Task: estimate the HSEsol result for CsAlTe2 (I-42d).
Answer: theoretical smallest direct gap 3.03 eV, theoretical fundamental gap including spin–orbit effects 2.87 eV, ρ_calc 4.48 g cm⁻³ and energy relative to the most stable decomposition products 56 meV per atom

Task: estimate the r2SCAN result for Au3Cs4F13 (C2, no. 5).
Answer: net magnetic moment μ 0.00 μB per atom

Q: What does r2SCAN give for SrB2C6 (P6/mmm, no. 191) (temperature: 300, doping: 20)?
A: The conductivity effective mass at an electron concentration of 10²⁰ cm⁻³ and 300 K is 0.17 m0, the n-type Nv*K* at room temperature and a carrier density of 10²⁰ cm⁻³ is 2.8, the transport effective mass of holes for p = 10²⁰ cm⁻³ at room temperature is 0.18 m0, the Fermi surface complexity factor at room temperature for a hole concentration of 10²⁰ cm⁻³ is 3.3 and the two-signed Seebeck coefficient S (T = 300 K) is -1 μV K⁻¹.

Q: What does r²SCAN+rVV10 give for AcBN2 (R-3c, no. 167)?
A: The ρ_calc is 7.82 g cm⁻³, the energy relative to the most stable decomposition products is 43 meV per atom and the cohesive energy (E_coh) is 6.44 eV per atom.

As measured, Au2O3 (Fdd2) has a volume of 12.95 Å³/atom (diffraction).
Q: What does PBE give for Au2O3 (gold(III) oxide) (Fdd2, no. 43)?
A: The mean atomic volume is 13.9 Å³/atom.

Q: What does RPBE give for V4C2N (C2) (compare: mixture)?
A: The DFT-RPBE band gap energy Eg is 0.00 eV.

Q: What does r2SCAN give for AuBa2N (R-3m, no. 166)?
A: The mean atomic volume is 28.2 Å³/atom.

Task: estimate the r2SCAN result for Pt2Pd2Co (I4/mmm, no. 139).
Answer: theoretical energy gap 0.00 eV

Q: What does r²SCAN+D4 give for LiClO4·3H2O (P6_3mc, no. 186)?
A: The net magnetic moment μ is 0.00 μB per atom.

Task: estimate the r²SCAN+rVV10 result for MoOCl3 (molybdenum oxytrichloride) (P2_1/c, no. 14).
Answer: net magnetic moment μ 0.00 μB per atom

Q: What does PBEsol+DMFT at 600 K with a fixed double counting, paramagnetic give for MnNbSi (P-62m, no. 189) (double counting: fixed, kelvin: 600)?
A: The charge gap of the paramagnetic DMFT solution is 0.0 eV, the correlation-induced mass enhancement calculated with DMFT is 3.1, the DMFT electronic specific heat coefficient per formula unit is 26.0 mJ/(mol K²), the largest long-time local moment (z component, paramagnetic DMFT) is 1.6 μ_B and the maximum DMFT instantaneous local moment √⟨m_z²⟩ is 2.46 μ_B.

Q: What does r2SCAN give for BeZnS2 (Cm, no. 8)?
A: The mean atomic volume is 16.8 Å³/atom.